First-principles data

formula  symmetry  system  theory  remark  result  lab value
Cu3Se2  P-42_1m  (1 0 0) face, slab thickness = 9.4 Å  vdW-DF-C09  doubtful: it includes the strain energy of another functional's geometry  surface energy 1.4 J/m²  -
BiSbSTe2  R3m  -  revPBE+D3  -  atomic volume 31 Å³ per atom  -
YScGeSiO7  P1  -  PBE  -  effective mass of electrons 0.54 m0  -
rock-salt PbTe  Fm-3m  (001) surface, 16.4 Å film  r²SCAN+rVV10  -  EA 3.7 eV  PbTe (cubic, Fm-3m): electron affinity = 4.6 eV (298 K)
MoSeTe  R3m  -  PBE+D3(BJ)  -  elastic stiffness coefficient c13 21.11 GPa; elastic stiffness coefficient c33 61.48 GPa; elastic stiffness coefficient c44 23.91 GPa; Poisson's ratio (Voigt–Reuss–Hill average) 0.217  -
In2NAs  R3m  (11-20) face, slab thickness = 5.8 Å  PW91  -  calculated smallest direct gap 0.602 eV  -
PbSiGe2  R3m  (11-20) face, slab thickness = 8.3 Å  PBEsol  -  workfunction 4.6 eV  -
AuCuSn2  Imm2  (010) surface, 15.7 Å film  PBE+D3(BJ)  doubtful: it includes the strain energy of another functional's geometry  surface energy 1.4 J/m²  -
zirconium titanate  I-4m2  -  HSE06  -  calculated bandgap energy 3.8 eV  ZrTiO4 (alloy, Pbcn): band gap = 3.65 eV (diffuse reflectance at room temperature)
Mo2SSeTe2  P3m1  Bi(Te) defect (site 1 of 2), 1 out of 8  PBE+D3(BJ)  -  lattice parameter a 3.367 Å; c lattice constant 12.88 Å; doped-site bond distance d_avg, averaged over the 3 nearest neighbours 2.880 Å; relative change in volume per atom 0.237 %  -
ZrTiN2  P-6m2  (11-20) face, slab thickness = 6.1 Å  PW91  -  DOS near E_F (about ±0.2 eV) 0.550 states/eV per atom  -
ZrMoS4  P-6m2  Bi(Mo) defect, 1 out of 4  SevenNet-l3i5 (machine-learned potential)  doubtful: it includes the strain energy of another functional's geometry  substitution energy 3.2 eV  -